First-principles data

compound, space group, system, functional, remark, result, experiment
YScSe2, P-3m1, "(11-20) surface, 9.5 Å film", hybrid DFT (HSE06), -, DOS within ~0.2 eV of EF 0.550 states/eV per atom, -
Cs2MgCdP2, "P-4m2, no. 115", -, DFT (r2SCAN), -, length of lattice vector a 4.522 angstrom; lattice constant c 8.681 angstrom, -
211 MAX phase V2AlC, -, "arsenic at the aluminum position (As_{Al}), substitution level 1/8", hybrid DFT (HSE06), -, DOS within ~0.4 eV of EF 0.404 states/eV per atom, -
Y2ScTe2, "P4/mbm, no. 127", "titanium at the yttrium position (Ti_{Y}), substitution level 1/12", DFT (PBEsol), -, DOS within ~0.4 eV of EF 0.935 states/eV per atom, -
Ti3Sn, "I4/mmm, no. 139", "magnesium at the titanium position (Mg_{Ti}) (site 1 of 2), substitution level 1/27", hybrid DFT (HSE06), -, DOS within ~0.4 eV of EF 0.650 states/eV per atom, -
TaNb8, -, "(100) film, ~10 Å thick, outermost Nb replaced by Cr", DFT (r2SCAN), -, net magnetization 1.00 μB/atom, -
Rh4Ni, "Immm, no. 71", -, PET-OMat-S (machine-learned potential), without LO-TO splitting, maximum zone-center phonon frequency (no LO-TO splitting) 218 1/cm, -
Mn2FeGa, F-43m, "(110) surface, 4.0 Å film", PBEsol+DMFT, -, largest persistent d-electron local moment in the paramagnet 3.406 Bohr magnetons; highest instantaneous on-site magnetic moment of the d electrons 3.599 Bohr magnetons, -
Hf3ZrP3O, "Imma, no. 74", -, DFT (PBEsol), -, E_f -1.48 eV atom⁻¹, -
RhNi4(1 1 0), "I4/mmm, no. 139", film 3.6 angstroms in thickness, DFT (PBEsol), -, average nearest-neighbor distance 2.366 angstrom; film thickness t from the outermost nuclear positions 1.824 angstrom; separation of the closest pair of atoms 2.332 angstrom, -
Ti4N3, "I4/mmm, no. 139", -, hybrid DFT (HSE06), -, DOS within ~0.2 eV of EF 0.383 states/eV per atom, -
Ti3Ir2Ge3, "P-62m, no. 189", "neutral antisite titanium on the iridium sublattice (Ti_{Ir}), simulation box of 24 atoms", vdW-DF2, "doubtful: the average over energy may be far from the value at the Fermi level itself, and can even change the other way", DOS within ~0.4 eV of EF 0.841 states/eV per atom, -
Y2Hf2N3(0 0 1), "C2/m, no. 12", film 16.4 angstroms in thickness, DFT (r2SCAN), -, electron work function 3.74 eV, -
hexagonal perovskite Ba5Nb4O15, -, "manganese at the niobium position (Mn_{Nb}) (3-fold site), substitution level 1/4", N12-SX, doubtful: the cell isn't fully relaxed, computed maximum bandgap in the neighbourhood of the Fermi energy 2.116 eV; computed ε(lowest unoccupied) − ε(highest occupied) 2.116 eV; total spin moment ms of the cell 2 Bohr magnetons; maximum spin magnetic moment on a single atom 1.581 Bohr magnetons, "undoped Ba5Nb4O15 (P-3m1): band gap = 3.91 eV (powder, diffuse reflectance onset)"
Hf5Co4Pd, "P4/mmm, no. 123", -, DFT (r2SCAN), -, net magnetization 0.39 μB/atom, -
inverse trirutile Cr2WO6, -, -, DFT (PBEsol), not the ground state, DOS within ~0.4 eV of EF 0.222 states/eV per atom; degree of spin polarisation around EF 67.28 %; maximum spin magnetic moment on a single atom 2.416 Bohr magnetons, "ordered moment = 2.14 μB (for Cr, 4.2 K)"
Al3B2As5(1 0 0), "Imm2, no. 44", film 3.7 angstroms in thickness, GAM, -, E_surf 0.41 J/m², -
RhCuSe4, "P2/m, no. 10", -, PET-OMat-S (machine-learned potential), -, E_f -0.28 eV atom⁻¹, -
HfTe4, "P4/mcc, no. 124", -, DFT (r2SCAN), -, DOS within ~0.4 eV of EF 0.199 states/eV per atom; modulus of rigidity (Hill average) 23.66 GPa; modulus of elasticity (Hill average) 55.93 GPa; elastic constant C11 75.30 GPa; elastic constant C12 16.35 GPa; elastic constant C13 0.90 GPa, -
MnFe2Co3(0 1 0), "Cmmm, no. 65", film 6.0 angstroms in thickness, DFT (PBEsol), -, average nearest-neighbor distance 2.379 angstrom; film thickness t from the outermost nuclear positions 4.026 angstrom; separation of the closest pair of atoms 2.347 angstrom, -
Si2C3, "Cm, no. 8", "neutral silicon vacancy (V_{Si}) (site 4 of 4), simulation box of 50 atoms", DFT (PBEsol), -, total spin moment ms of the cell 0.000 Bohr magnetons; maximum spin magnetic moment on a single atom 0.153 Bohr magnetons, -
skutterudite IrAs3, -, "antimony at the arsenic position (Sb_{As}), substitution level 1/24", SCAN+rVV10, doubtful: it includes the strain energy of another functional's geometry, ΔE_sub 0.53 eV, -
YScTa2Ir4SbP3, "Pm, no. 6", -, PET-OMAD-S (machine-learned potential), -, modulus of rigidity (Hill average) 55.69 GPa; modulus of elasticity (Hill average) 149.2 GPa; highest phonon frequency at q = 0 for the cell used in the calculation 317.6 1/cm; alloy formation enthalpy from the Pm parent compounds YScTa2Ir4Sb4 and YScTa2Ir4P4 16.20 meV per atom; Poisson's ratio (Hill) 0.339; longitudinal acoustic velocity (polycrystalline average) 4.533 km s⁻¹, -
MgLaNi2Ga2, "P-3m1, no. 164", -, DFT (r2SCAN), -, length of lattice vector a 4.201 angstrom; lattice constant c 7.067 angstrom; density 6.456 g/cc; average nearest-neighbor distance 2.606 angstrom; separation of the closest pair of atoms 2.455 angstrom, -